{"compound": "La2SeS3", "space_group": "Imm2", "method": "HSE", "computed VBM–CBM gap [eV]": 2.48}
{"compound": "ScLuTe", "space_group": "P4/nmm", "method": "HSE12", "computed VBM–CBM gap [eV]": 0.00}
{"compound": "Cd2CaC3N6", "space_group": "C2/m", "method": "HSE", "computed VBM–CBM gap [eV]": 3.75}
{"compound": "IrPtSi", "space_group": "P4/nmm", "method": "r²SCAN+rVV10", "computed VBM–CBM gap [eV]": 0.00}
{"compound": "Pt4Ag6LiAu", "space_group": "I4/mmm", "method": "HSE", "computed VBM–CBM gap [eV]": 0.00}
{"compound": "Mo3PdSe8", "space_group": "R-3", "method": "LDA", "computed VBM–CBM gap [eV]": 0.00}
{"compound": "InSc3N4", "space_group": "Pm-3m", "system": "at 2.5 gigapascals", "method": "HSE", "computed VBM–CBM gap [eV]": 1.41}
{"compound": "BeLiN", "space_group": "P21/c", "method": "HSE", "computed VBM–CBM gap [eV]": 3.92}
{"compound": "SnHfS3Te", "space_group": "P3m1", "system": "keeping the TiSnS3Te lattice", "method": "HSE06+D3(BJ)", "computed VBM–CBM gap [eV]": 0.00}
{"compound": "Al3In5P8", "space_group": "Cm", "system": "keeping the In5Al3As8 lattice", "method": "DSH", "computed VBM–CBM gap [eV]": 1.58}
{"compound": "Nb2Ta", "space_group": "P4/mmm", "method": "HSE", "computed VBM–CBM gap [eV]": 0.00}
{"compound": "Cu2InGaO4", "space_group": "C2/m", "method": "r²SCAN", "computed VBM–CBM gap [eV]": 0.81}
{"compound": "SnHfO4", "space_group": "I-4m2", "method": "DD-PBE0", "computed VBM–CBM gap [eV]": 5.73}
{"compound": "ScLaN2", "space_group": "P3m1", "method": "HSE", "computed VBM–CBM gap [eV]": 0.70}
{"compound": "TlNaSSe", "space_group": "I212121", "method": "r²SCAN0", "computed VBM–CBM gap [eV]": 2.58}
{"compound": "GeSi5", "space_group": "I-4m2", "method": "GGA-PBEsol", "computed VBM–CBM gap [eV]": 0.44}
{"compound": "GeSi11", "space_group": "Pmm2", "method": "r²SCAN", "computed VBM–CBM gap [eV]": 0.74}
{"compound": "Al3PAsSb", "space_group": "C222", "system": "on the lattice of Ga3PAsSb", "method": "r²SCAN", "computed VBM–CBM gap [eV]": 1.22}
{"compound": "V3HfCN3", "space_group": "Amm2", "system": "keeping the HfNb3CN3 lattice", "method": "HSE", "computed VBM–CBM gap [eV]": 0.00}
{"compound": "GaFrO2", "space_group": "I-42d", "system": "ε_biax = -3.6% in the (001) plane", "method": "HSE12", "computed VBM–CBM gap [eV]": 5.10}
{"compound": "WBa2O5", "space_group": "Pnma", "method": "RS-DDH", "computed VBM–CBM gap [eV]": 4.93, "measured": "band gap 3.9 eV (powder, UV-vis diffuse reflectance)"}
{"compound": "PtSnHfSe6", "space_group": "R3", "system": "at 3 gigapascals", "method": "HSE12s", "computed VBM–CBM gap [eV]": 0.89}
{"compound": "KAgSe", "space_group": "P4/nmm", "system": "+3.6% shear strain between [001] and [110]", "method": "HSE", "computed VBM–CBM gap [eV]": 1.36}
{"compound": "TiGeSi", "space_group": "Imm2", "method": "LDA", "computed VBM–CBM gap [eV]": 0.00}